Computed values

- Cu4SeTe3 in P4mm: LAK DOS near EF (about ±0.2 eV) 0.520 states/eV per atom
- Sr4Mn5As5 in Amm2: PBE maximum local spin moment 3.750 μ_B
- tetragonal MoAl2 in I41/amd, -1% equibiaxial strain in (001): PET-OMAD-S (machine-learned potential) strain energy per atom 1.911 meV atom⁻¹, average in-plane stress (tensile positive) -2.080 GPa
- 2H-NbS2, with the lattice vectors of NbSe2: LDA DOS near EF (about ±0.2 eV) 0.950 states/eV per atom
- orthorhombic Hf2ZrTiO8 in C222, +3.6% equibiaxial strain in (001): HSE06+D3(BJ)-ATM theoretical Eg^dir 4.646 eV
- monoclinic ordered In0.5Ga0.5N in Cm: revPBE+D3(BJ) theoretical E_gap 0.57 eV; vs expt.: In0.5Ga0.5N (alloy, wurtzite, P63mc): band gap 1.75 eV (film, 295 K, optical absorption)
- hexagonal BN, uniaxial strain ∥ [1-100]: +3.6%: HSE06@PBE theoretical E_gap 4.64 eV; vs expt.: unstrained BN (hexagonal, P63/mmc): band gap 6.4 eV (approximate)
- Na2Cu2TeO6 in C2/m: PBEsol+U net magnetic moment μ 0.00 Bohr magnetons per atom
- orthorhombic PbTiCSn in Pmm2, at a pressure of 3 GPa: r2SCAN (remark: doubtful) Fermi-surface average of vF 4.492 10⁵ m/s
- trigonal ordered Cd0.5Hg0.5Te in P3m1, uniaxial strain ∥ [11-20]: -1%: mBJ theoretical E_gap 0.59 eV
- trigonal Cd4SSe2Te in P3m1: r2SCAN theoretical Eg^dir 0.482 eV
- Sn2Pb3Si3 in Pm, -1.6% biaxial strain in the (001) plane: SCAN DOS near EF (about ±0.2 eV) 0.393 states/eV per atom
- GeSi3O8 in P3: r2SCAN volume per atom 16.1 Å3/atom
- tetragonal MgMnO2 in P4/mmm: PBEsol (remark: not the ground state) formation energy -1.72 eV per atom
- InGaSe2 in R3m: PBE+D3(BJ) formation energy -0.49 eV per atom
- orthorhombic WCoSi in Amm2, uniaxial strain ∥ [010]: -0.8%: PBEsol DOS near EF (about ±0.4 eV) 0.598 states/eV per atom